Ru4CuPtAl6 [C2/m] by rev-vdW-DF2 => volume per atom 13.5 Å3/atom
CaPb2SnTe4 [P4/mmm], +2.4% biaxial strain in the (001) plane by LDA => volume per atom 32.9 Å3/atom
ordered GeS0.8Te0.2 [#119] by HISS (remark: doubtful: it relaxed to a cell whose proportions differ from the given one's by over 8%) => volume per atom 23.2 Å3/atom
Mg2PbGeAs4 [#82] by r2SCAN+D3(BJ) => volume per atom 26.5 Å3/atom
SnTe [#186] by r2SCAN+rVV10 => volume per atom 33.8 Å3/atom [lab value: SnTe (Fm-3m): volume 31.55 Å³/atom (diffraction)]
Bi2Se3 [P21/m] by LDA => volume per atom 29.3 Å3/atom [lab value: Bi2Se3 (R-3m): volume 28.38 Å³/atom (diffraction)]
SrSc2Te4 [#10] by PBEsol => volume per atom 32.4 Å3/atom
In4PAsSb2 [#25], external pressure of 6 GPa by PBEsol => volume per atom 27.7 Å3/atom
LaAg2Al2 [#139], external pressure of 6 GPa by r2SCAN => volume per atom 20.2 Å3/atom
ScNi4Al [Cmmm] by MACE-MPA-0 (machine-learned potential) => volume per atom 13.3 Å3/atom
LiSr2AsO [#123] by PBEsol+D3(BJ) => volume per atom 20.0 Å3/atom
V4Rh [#87] by HSE06 => volume per atom 13.0 Å3/atom
CoAl3 [#194] by PBEsol => volume per atom 13.8 Å3/atom
HfZrO4 [I-4m2], at 5 GPa by MS-B86bl => volume per atom 13.9 Å3/atom
Mg2CdS2Se [Cmc21] by PET-OMat-S (machine-learned potential) => volume per atom 25.2 Å3/atom
AuGeTe4 [#12], ε_biax = +1.2% in the (010) plane by rev-vdW-DF2 => volume per atom 28.2 Å3/atom
ordered Ge0.2Si0.8 [#119] by GFN1-xTB (tight binding) => volume per atom 22.4 Å3/atom
KSiO2H [#63] by r2SCAN => volume per atom 23.6 Å3/atom
BaSr4Te5 [C2/m] by PBEsol => volume per atom 37.2 Å3/atom
CuPO2 [I-42d] by MACE-MPA-0 (machine-learned potential) => volume per atom 11.8 Å3/atom
Al3P2As [#156], ε_biax = +2.25% in the (0001) plane by PBEsol => volume per atom 21.9 Å3/atom
Lu2Sc3In2N7 [#160] by PBEsol => volume per atom 12.1 Å3/atom
kyawthuite (SbBiO4) [C2/c] by PBEsol => volume per atom 13.4 Å3/atom [lab value: volume 12.86 Å³/atom (293 K, diffraction)]
TiClI3 [P63mc], at 1.5 GPa by rVV10 => volume per atom 35.8 Å3/atom